First-principles data

Task: estimate the HSE result for Sb₂O₄(SO₄) (P2/c, monoclinic).
Answer: theoretical least direct gap 3.76 eV, theoretical band gap with spin-orbit coupling 3.65 eV, density 4.49 g/cm³ and energy above competing phases -14 meV/atom

Task: estimate the HSE result for Cs₂Au₂TiTe₄ (P4₂/mcm, tetragonal).
Answer: theoretical least direct gap 1.79 eV

Q: What does HSE give for Cd₂ZnGaSbTe₃ (Pmn2₁, orthorhombic)?
A: The theoretical least direct gap is 1.34 eV and the theoretical band gap with spin-orbit coupling is 1.12 eV.

Q: What does HSE give for Cd₄ZnO₅ (I4/m, tetragonal)?
A: The theoretical least direct gap is 2.44 eV and the theoretical band gap with spin-orbit coupling is 1.09 eV.
Measurements on Cd0.8Zn0.2O (alloy, Fm-3m) find an optical gap of 2.52 eV (film, Optical gap).